HgS (P3221): calculated and measured properties

Lattice constant c: calculated: GGA-PBE 9.763 Å | expt.: 9.49 Å (cinnabar); 9.54 Å (cinnabar); 9.504 Å (α, cinnabar)
Formation energy: calculated: GGA-PBE -0.161 eV/atom | expt.: -58.2 kJ/mol, or -0.302 eV/atom (formation enthalpy, 298 K, red form)
Static dielectric constant: calculated: GGA-PBE 10.62 | expt.: 20 (cinnabar, at 1 MHz)
Density: calculated: GGA-PBE 6.88 g/cm³ | expt.: 8.1 g/cm³ (trigonal, red, 293 K); 8.187 g/cm³ (α (cinnabar))
Band gap: calculated: PBE+D3(BJ) 1.09 eV; GGA-PBE 1.83 eV; GGA-PBEsol 1.76 eV; PW91 1.78 eV; GLLB-SC 3.19 eV; optB88-vdW 0.71 eV; PBE0 3.51 eV; HSE 2.80 eV; GW (G0W0 from PBE) 2.99 eV | expt.: 2.1 eV (cinnabar (alpha), direct); 2.0 eV (α (cinnabar, hexagonal)); 2.27 eV (roughly, an optical gap, at an unstated temperature); 2.07 eV (red)
Lattice constant a: calculated: GGA-PBE 4.466 Å | expt.: 4.149 Å (α, cinnabar); 4.16 Å (cinnabar type (B9)); 4.145 Å (cinnabar)
Volume: calculated: PET-MAD-S 1.6 (machine-learned potential) 25.02 Å³/atom; PET-OMat-S (machine-learned potential) 27.76 Å³/atom; optB88-vdW 23.27 Å³/atom; PBE+D3(BJ) 23.43 Å³/atom; GGA-PBE 28.08 Å³/atom; PET-OMAD-S (machine-learned potential) 23.22 Å³/atom | expt.: 23.55 Å³/atom (diffraction)
Electronic dielectric constant: calculated: GGA-PBE 6.278 | expt.: 6.9 (in the basal plane, optical measurement below the gap); 7.9 (α, along c)
Highest zone-center phonon (calculated without LO-TO splitting): calculated: GGA-PBE 337.1 cm⁻¹; PET-OMat-S (machine-learned potential) 334.9 cm⁻¹; PET-OMAD-S (machine-learned potential) 329 cm⁻¹ | expt.: 342 cm⁻¹ (Raman and infrared spectroscopy); 347.6 cm⁻¹ (cinnabar, powder, Raman spectroscopy)